Simulation summary

[DFT (LDA)] Ba2BiTaO6 (space group C2/m), +1.5% uniaxial strain along [001]: mean atomic volume = 15.2 Å3/atom
[DFT-r2SCAN] LuInSn₂ (space group P4/nmm, #129): DOS within ~0.2 eV of E_F = 0.394 states/eV per atom
[GW (G0W0 from HSE06)] CO2 (space group Pbcn), at 3 GPa: calculated minimum vertical band gap = 10.88 eV
[EV93] Zr3NiO (space group Cmcm), +1% uniaxial strain along [100], other dimensions held: DOS within ~0.2 eV of E_F = 0.719 states/eV per atom
[SevenNet-0 (machine-learned potential)] ordered Ge₀.₅Si₃.₅C (space group R3m, #160), biaxial ε_∥ = -1.5%, (112̄0) plane: E(ε) − E(0) = 4.560 meV/atom, mean biaxial stress (tension positive) = -3.053 GPa
[r2SCAN+D3(BJ)-ATM] C₁₂H₄F₄Cl₂O₂ (space group P1̄, #2): ΔE_f = -0.47 eV/atom
[DFT-PBEsol] V₂Al (space group Fmmm, #69): ΔE_f = -0.14 eV/atom
[DFT (LDA)] Ga3Al5N8 (space group P1), P1 order with 58% unlike pairs (remark: doubtful: it includes the strain energy of another functional's geometry): relative energy vs. the Pm ordering with 50% heteroatomic pairs = -3.808 meV/atom
[DFT-PBEsol] ordered Ta₀.₅Nb₀.₅Co₂ (space group P6₃mc, #186), ferromagnetically ordered (remark: doubtful): largest on-site spin moment = 0.178 μB
[PET-OMat-S (machine-learned potential)] Nb3Mn2Ag (space group P4/mmm): ΔE_f = 0.04 eV/atom
[DFT-r2SCAN] Fe₅Ni₆Al (space group Immm, #71): DOS within ~0.4 eV of E_F = 0.584 states/eV per atom, degree of spin polarisation around E_F = -48.34 %, largest on-site spin moment = 2.942 μB
[RPA@r2SCAN] Sc₂CuGa₃ (space group P3m1, #156): ΔE_f = -0.59 eV/atom
[DFT-PBEsol] Cr₂CoGe (space group F4̄3m, #216) (remark: doubtful): ΔE_f = -0.04 eV/atom
[RPA@PBEsol] TaNi7 (space group Fm-3m) (remark: doubtful: it includes the strain energy of another functional's geometry): ΔE_f = -0.11 eV/atom
[AM05] nickel(III) oxide (space group Ia3̄, #206): calculated energy gap = 0.00 eV
[HSE06@PBE] Pb4Bi4Se5Te5 (space group Pm), +0.8% biaxial strain in the (001) plane: calculated energy gap = 0.99 eV
[HSE06+BSE] Pb₂Zr₃O₈ (space group C2/m, #12), biaxial ε_∥ = +1.5%, (010) plane: n at 589 nm including e–h interaction = 2.284
[BEEF-vdW] W5Co (space group Cmmm), -0.75% uniaxial strain along [100]: DOS within ~0.2 eV of E_F = 0.813 states/eV per atom, degree of spin polarisation around E_F = -29.43 %, largest on-site spin moment = 1.328 μB
[DFT-PBEsol] V₄C₂GaSn (space group P6̄m2, #187): C33 = 305.0 GPa, C44 = 124.7 GPa, ν (Hill average) = 0.243, polycrystalline longitudinal elastic wave velocity v_l = 6.863 km s⁻¹, transverse sound velocity v_t of the polycrystalline aggregate = 3.997 km s⁻¹, Debye temperature derived from elastic moduli = 571.7 K
[PET-OMAD-S (machine-learned potential)] ZnIn₂SnN₄ (space group Pm, #6): softest optical mode frequency at q = 0 (negative if unstable) = 78.44 cm^-1
[DFT-r2SCAN] Ta₂Ru₄CoNi (space group P4/mmm, #123), uniaxially strained by -1% along [001]: average transverse strain = 0.417 %
[DFT-PBEsol] Sr₃Ta₂TiO₉ (space group P3̄m1, #164): compression modulus = 188 GPa
[DFT-PBEsol] CaAu₄Bi₄ (space group I4/m, #87): a-axis lattice constant = 9.822 Å, lattice constant c = 4.844 Å, ρ = 11.82 g/cm^3, mean nearest-neighbour distance = 2.861 Å
[PET-MAD-S 1.6 (machine-learned potential)] S (space group P3121) (remark: without LO-TO splitting): highest Γ-point phonon frequency = 466 cm^-1; vs expt.: S (Fddd): highest zone-centre phonon 476.8 cm⁻¹ (vibrational spectroscopy below 20 K)
[SevenNet-0 (machine-learned potential)] BaAg2SnSe3Te (space group P1), -2% biaxial strain in the (001) plane: mean atomic volume = 30.0 Å3/atom
[PET-MAD-S 1.6 (machine-learned potential)] Ga8Si3GeO4 (space group C2), +1.5% biaxial strain in the (100) plane: E(ε) − E(0) = 2.515 meV/atom, mean biaxial stress (tension positive) = 1.588 GPa
[DFT-r2SCAN] Mn₅Pt (space group Pmmm, #47): DOS within ~0.2 eV of E_F = 0.908 states/eV per atom
[DFT-r2SCAN] Ti₂IrPtNi₂Ga₂ (space group P4̄m2, #115): DOS within ~0.2 eV of E_F = 0.798 states/eV per atom
[DFT-r2SCAN] Ti₂WAl₂ (space group P4/mbm, #127): softest optical mode frequency at q = 0 (negative if unstable) = 73.93 cm^-1
[DFT-PBEsol] MgAuF₅ (space group P1̄, #2): static k value = 5.0
[rVV10] manganese(II) iodide (space group C2/m, #12): mean atomic volume = 33.4 Å3/atom
[optPBE-vdW] In2Al4N3As3 (space group Cm) (remark: doubtful: it includes the strain energy of another functional's geometry): ΔE_f = -0.49 eV/atom